Calculated properties

TiGeO₄ in C2/c, substitutional Zr on the Ti site, substitution level 1/4 by DFT (r2SCAN) => calculated widest gap near the Fermi level 3.043 eV, calculated gap between filled and empty levels 3.043 eV
ordered IrCl₁.₅Br₁.₅ in Pm, substitutional Se on the Cl site (site 6 of 6), substitution level 1/12 by PBE0@PBE (remark: doubtful) => calculated widest gap near the Fermi level 2.196 eV
ordered W₀.₇₅Mo₀.₂₅O₃ in Cm, substitutional N on the O site (site 6 of 7), 8.33% N doping by DFT (r2SCAN) (remark: doubtful: the cells may differ in a second way, such as a distortion that only some of them made, so their differences needn't come from the stated change) => calculated widest gap near the Fermi level 0.246 eV, calculated gap between filled and empty levels 0.000 eV
wurtzite GaP in P63mc, neutral Ga interstitial, 36-atom cell by r2SCAN+D3(BJ)-ATM => calculated widest gap near the Fermi level 1.341 eV, calculated gap between filled and empty levels 0.000 eV [measured: GaP (P63mc): band gap 2.19 eV (nanostructure, film, 10 K, photoluminescence excitation)]
Al4SbAs3 in P-43m, Sn substituting for Sb, 1 in 4 by DFT (LDA) => calculated widest gap near the Fermi level 0.475 eV, calculated gap between filled and empty levels 0.000 eV
ordered Ge₀.₅Si₂.₅N₄ in Pm by HSE06@PBE => calculated widest gap near the Fermi level 5.502 eV, calculated gap between filled and empty levels 5.502 eV
bismuth bromide, two-dimensional (2D) nanosheet by DFT-PBE => calculated widest gap near the Fermi level 2.967 eV, calculated gap between filled and empty levels 2.967 eV
rhombohedral Al4C3 in R-3m, neutral Al vacancy (site 2 of 2), 28-atom cell by LAK => calculated widest gap near the Fermi level 1.795 eV, calculated gap between filled and empty levels 0.000 eV [measured: undoped Al4C3 (R-3m): band gap 3.0 eV (approximate value)]